Computed values

GGA-PBEsol run on Mg2Sc2Pt3 [R-3m] (remark: without LO-TO splitting) finished: top zone-centre optical mode = 303 1/cm
r²SCAN run on GaAlN2 [R3m], +2.4% (0001) biaxial strain finished: strain energy = 18.16 meV per atom, mean in-plane stress σ∥ (positive = tensile) = 10.80 GPa
mTASK run on Ga5PAs4 [I-4m2], at the lattice parameters of In5PAs4 (remark: doubtful: so small a gap may close between the k-points) finished: calculated VBM–CBM gap = 0.04 eV; vs experimental value: unstrained Ga5PAs4 (alloy, F-43m): band gap 1.62 eV (300 K)
GGA-PBEsol run on CaMgSb [I4/mmm] finished: volume = 26.1 Å³ per atom